DFT results

At the HSE06 level, Zn2AlPN4 (I-4) shows a least vertical distance from the electrons' band to the next, near its edge, in HSE06, up to 5 eV of 0.02 eV. At the r2SCAN level, Ag18FeN6Se5O18 (P3) shows a volume of 15 Å³ per atom. According to r²SCAN+rVV10, Ca3GaAs3 (calcium gallium arsenide) (Pnma) has a bulk modulus of 52 GPa. According to r²SCAN+rVV10, Ba3Si4P6 (P21/m) has a net magnetic moment of 0.0 μB per atom. At the a fit to the RPA's screening (on r²SCAN's bands) level, Ag2ZnGeTe4 (I-4) shows an inverse range of the screening of 1.15 Å⁻¹. At the RPBE level, the (0001) surface of Sr3Pd2Zn2P4 (P-3m1) shows an adsorption energy of H by RPBE of 0.34 eV. According to r²SCAN+U with 0.5 eV on Fe, Co3Fe4(PO4)6 (P-1) (element: O, u: Fe 0.5) has an energy of a vacancy of O in a face of 4.36 eV. At the r2SCAN level, niobium tin carbide MAX phase shows a volume of 16 Å³ per atom. According to r2SCAN, CaTi4N5 (calcium titanium nitride) (I4/m) has a bulk modulus of 244 GPa. According to r2SCAN, disodium selenite (Na2SeO3) (P-3) (spin polarization neglected) has a volume of 14 Å³ per atom. Measurements on Na2SeO3 (P21/c) find a volume of 14.03 Å³/atom (293 K, diffraction). At the r2SCAN level, intermetallic FeCo5 (Cmmm) shows a mean surface energy of the equilibrium shape of 2.57 J/m², a flatness of the equilibrium shape of 1.03, an elongation of the equilibrium shape of 1.04, a sphericity of the equilibrium shape of 0.95 and a formation energy of a 5 nm particle of 0.158 eV per atom. According to r2SCAN, the (31-42) surface of huntite-type yttrium gallium borate (R32) has a surface energy of 1.2 J/m².